Simulation summary

[PET-OMat-S (machine-learned potential)] ZnCo2V (space group Fm-3m, #225): lowest optical phonon at the zone centre (negative if imaginary) = 214.9 cm⁻¹
[DFT-r2SCAN] Ba2MgS2Br2 (space group I4/mmm), +1% biaxial strain in the (100) plane: volume = 29.9 Å³/atom
[DFT-PBEsol] Zn3HgSe2Te2 (space group P3m1, #156), uniaxial strain ε = +1.5% along [11-20]: energy relative to the unstrained cell = 0.886 meV/atom, uniaxial stress, positive in tension = 0.753 GPa
[r2SCAN+rVV10] YPdP (space group P63/mmc), +3% biaxial strain in the (0001) plane (remark: doubtful: the average over energy may be far from the value at the Fermi level itself, and can even change the other way): density of states within about 0.2 eV of the Fermi level = 0.294 states/eV per atom
[PET-OMat-S (machine-learned potential)] AlAuTa (space group P4/nmm, #129): lowest optical phonon at the zone centre (negative if imaginary) = 59.16 cm⁻¹
[rVV10] SnHf2S4Se2 (space group Cm, #8): bulk modulus = 35 GPa
[PET-MAD-S 1.6 (machine-learned potential)] Mg2Si (space group Fm-3m, #225), +2% equibiaxial strain in (001): volume = 21.8 Å³/atom; vs measured: unstrained Mg2Si (Fm-3m): volume 21.22 Å³/atom (diffraction)
[r2SCAN+SOC] Zn2PdMo (space group P4/mmm, #123): volume = 14.3 Å³/atom
[MACE-MPA-0 (machine-learned potential)] Zr2ReRh (space group P4/mmm), on the lattice of Zr2FeRh (remark: without LO-TO splitting): highest zone-center phonon frequency = 269 cm-1
[DFT-PBEsol] AlRh (space group P4/mmm, #123): volume = 13.1 Å³/atom
[N12] NbO (space group Pm-3m): density of states within about 0.2 eV of the Fermi level = 0.376 states/eV per atom
[DFT (LDA)] VMnAl (space group I4mm): volume = 12.0 Å³/atom
[DFT-PBEsol] BiLi2RbBr3Cl3 (space group P1, #1): mean electronic relative permittivity = 3.170, long-wavelength refractive index (mean over directions) = 1.780
[DFT-PBEsol] ZrKF5 (space group Immm, #71), -1% equibiaxial strain in (001): lowest optical phonon at the zone centre (negative if imaginary) = 32.18 cm⁻¹, mean electronic relative permittivity = 1.951, long-wavelength refractive index (mean over directions) = 1.397
[PET-MAD-S 1.6 (machine-learned potential)] antiperovskite Sc3InN (space group Pm-3m), -2% uniaxial strain along [111] (remark: without LO-TO splitting): highest zone-center phonon frequency = 461 cm-1
[DFT-HSE06] Zn3Mg3Se5Te (space group P3m1, #156): mean electron effective mass = 0.17 m_e
[WC] Ga2InCa (space group Cmcm, #63): density of states within about 0.2 eV of the Fermi level = 0.418 states/eV per atom
[MACE-MPA-0 (machine-learned potential)] Nb2Ta2AsN3 (space group Pmm2, #25), (001) biaxial strain, ε∥ = +1.6%, ε⊥ = 0 (remark: doubtful: it relaxed to a cell whose proportions differ from the given one's by over 8%): lowest optical phonon at the zone centre (negative if imaginary) = 49.65 cm⁻¹
[DFT-PBEsol] Ba4SrO5 (space group I4/m): hole mass (harmonic mean over directions) = 0.944 m_e, shear modulus (Hill average) = 39.81 GPa, Young's modulus (Hill average) = 102.3 GPa, elastic constant C11 = 136.1 GPa, elastic constant C12 = 52.57 GPa
[HISS] Be5Hf (space group P6/mmm): volume = 10.1 Å³/atom
[G0W0+BSE] BaAs2O4 (space group R-3m, #166): binding energy of the lowest direct exciton = 0.661 eV, refractive index at 589 nm with excitons = 2.676
[DFT-PBEsol] CsLiS2 (space group Imm2): mean electron effective mass = 0.85 m_e
[HISS] GaAuV4 (space group Cmmm, #65): volume = 14.0 Å³/atom
[HSEsol] Al2Co3V (space group P4/mmm, #123), lattice parameters set to VCo3Ga2 values: lowest optical phonon at the zone centre (negative if imaginary) = 130.0 cm⁻¹
[DFT-PBEsol] Ca3SiS (space group Imma, #74): formation energy = -1.03 eV/atom
[DFT-r2SCAN] Sn3HgPb2Se6 (space group C2/m, #12) (remark: without LO-TO splitting): highest zone-center phonon frequency = 186 cm-1
[LAK] Bi2ZrCu2 (space group P-3m1, #164): volume = 26.3 Å³/atom
[DFT-HSE06] B2NP (space group Pmc21, #26) (remark: doubtful): mean electron effective mass = 0.36 m_e
[PET-MAD-S 1.6 (machine-learned potential)] Ge3Si (space group Pmma, #51): volume = 22.1 Å³/atom
[DFT-r2SCAN] LaCo2B2 (space group I4/mmm), -3% biaxial strain in the (001) plane, other dimensions held: mean distance to the nearest neighbour = 2.152 Å, shortest distance from La to its first shell of neighbours = 2.985 Å, longest distance from La to its first shell of neighbours = 3.473 Å
[SevenNet-0 (machine-learned potential)] AlGaCu2OSe3 (space group P1, #1), lattice parameters set to Cu2InAlOSe3 values (remark: without LO-TO splitting): highest zone-center phonon frequency = 741 cm-1
[DFT-r2SCAN] HfZr2Au3Ag3Zn3 (space group Imm2): density of states within about 0.4 eV of the Fermi level = 0.379 states/eV per atom, highest zone-centre vibration of the computed cell = 192.0 cm⁻¹, energy of mixing from HfAuAgZn and ZrAuAgZn in the F-43m structure = -0.403 meV/atom